First-principles data

K2TeOF4 (space group #63), at a pressure of 5 GPa by DFT-r2SCAN -> volume 15.1 Å³/atom [expt.: K2TeOF4 (Cmcm) at ambient pressure: volume 17.95 Å³/atom (diffraction)]
ordered AlAs0.5P0.5 (space group #156) by PET-MAD-S 1.6 (machine-learned potential) -> formation energy -0.66 eV/atom